Calculated properties

formula, symmetry, case, method, remark, result, experimental value
Sc5InGaN7, R3m, -, PET-OMat-S+D3(BJ) (machine-learned potential), -, frequency of the lowest Γ-point optical mode (negative values denote imaginary frequencies) 71.46 1/cm; average lattice thermal conductivity at 300 K 8.490 W/m-K; phonon thermal conductivity perpendicular to the c-axis at 300 K 10.38 W/m-K; c-axis lattice thermal conductivity at 300 K 4.702 W/m-K; direction-averaged lattice contribution to the thermal conductivity at 300 K with every element isotopically pure 8.510 W/m-K, -
WAl, P-6m2, -, SG4, -, DOS within ~0.2 eV of E_F 0.605 states/eV per atom; average electron speed at the Fermi level 6.357 10⁵ m/s, -
Cs2SrZnI2Br4, I4/mmm, -, vdW-DF-cx, -, E_form -2.03 eV/atom, -
Co3Al, Fm-3m, -, AM05, -, net spin moment 1.00 μ_B/atom, -
HfPt, Cmcm, using the TiPt cell parameters, PBEsol, -, DOS within ~0.2 eV of E_F 0.595 states/eV per atom; average electron speed at the Fermi level 3.922 10⁵ m/s; directionally averaged bare plasma frequency 4.484 eV; direction-averaged ρλ 12.16 10⁻¹⁶ Ω m², -
Ag2PbTe3, Imm2, -, HISS, -, DOS within ~0.2 eV of E_F 0.057 states/eV per atom, -
BaLaNO, R3m, -, mBJ, -, harmonic mean of the directional hole effective masses 1.170 m_0, -
NaHSe, P21/m, -, PET-OMat-S (machine-learned potential), without LO-TO splitting, highest-frequency Γ mode without LO–TO splitting 2263 1/cm, -
ReAlSn, I4mm, -, WC, -, V/N 16.3 Å3/atom, -
LaPd2Al3, P6/mmm, -, LDA, -, DOS within ~0.2 eV of E_F 0.471 states/eV per atom, -
Ba2CoIr3Cu2, Pm, -, HSE06, -, V/N 22.5 Å3/atom, -
ordered Ge0.125Si0.875, Cmm2, -, r2SCANh, -, calculated E_g 0.81 eV, -
Sc2Ga, I4/mmm, -, HSE06, -, E_form -0.45 eV/atom, -
NbAl7, Fm-3m, -, r2SCAN, doubtful: two programs disagree under PBEsol, EPC constant λ 0.918, -
ordered In0.5Ga0.5S, C2/c, -, HSE06, -, calculated E_g 0.86 eV, -
B8 MgTe, -, "biaxially strained by +1.5% in the (0001) plane, cell otherwise fixed", PBEsol, without LO-TO splitting, highest-frequency Γ mode without LO–TO splitting 299 1/cm, -
Ta2WVC4, Cmmm, -, LAK, -, DOS within ~0.2 eV of E_F 0.427 states/eV per atom, -
ordered InP0.4As0.6, I-4m2, -, optB86b-vdW, -, V/N 27.7 Å3/atom, -
PtNi3, R-3m, -, AM05, -, DOS within ~0.4 eV of E_F 1.562 states/eV per atom; electron spin polarization in an energy window around E_F -51.35 %; largest local magnetic moment (spin contribution) 0.661 μ_B, -
HfZr2N, C2, -0.5% uniaxial strain along [100], PBEsol, -, frequency of the lowest Γ-point optical mode (negative values denote imaginary frequencies) 83.75 1/cm, -
In3YSb2S6, Cm, -, MACE-MPA-0 (machine-learned potential), -, frequency of the lowest Γ-point optical mode (negative values denote imaginary frequencies) 26.13 1/cm, -
Ti2AlRh, P4/mmm, -, HSE12, -, DOS within ~0.2 eV of E_F 0.652 states/eV per atom; average electron speed at the Fermi level 4.672 10⁵ m/s; C11 161.4 GPa; C12 173.3 GPa; C13 146.4 GPa; C33 248.2 GPa, -
ZnGeN2, R3m, -, PET-MAD-S 1.6 (machine-learned potential), -, V/N 11.5 Å3/atom, ZnGeN2 (Pna21): volume = 11.40 Å³/atom (diffraction)
NiAs-type BaO, P63/mmc, -2% biaxial strain in the (10-10) plane, PET-OMAD-S+D3(BJ) (machine-learned potential), without LO-TO splitting, highest-frequency Γ mode without LO–TO splitting 440 1/cm, unstrained BaO (Fm-3m): highest zone-centre phonon = 146 cm⁻¹ (infrared TO mode)
Zr3O, R-3c, -, r2SCAN, -, V/N 18.0 Å3/atom, volume = 17.83 Å³/atom (diffraction)
InAl3P3As, P3m1, -, HSE06, -, calculated E_g^dir 2.382 eV, -
Sc4RuIr3, I4/mmm, -, HLE17, -, DOS within ~0.2 eV of E_F 0.347 states/eV per atom, -
Ni2NbPO7, Cm, -, HSE06, not the ground state, calculated E_g 4.49 eV, -
NiLa3O, Pm-3m, -, PBEsol+SOC, -, DOS within ~0.2 eV of E_F 1.313 states/eV per atom, -
MgHgSn2P4, I-4, under uniaxial strain of +0.8% in the [001] direction, HSE06, without LO-TO splitting, highest-frequency Γ mode without LO–TO splitting 367 1/cm, -
Al2CS, I-42d, -, LDA, -, effective mass of electrons 0.32 m_0, -
Ta2WAl3, R-3m, -, rMS-RPBEl, -, E_form -0.14 eV/atom, -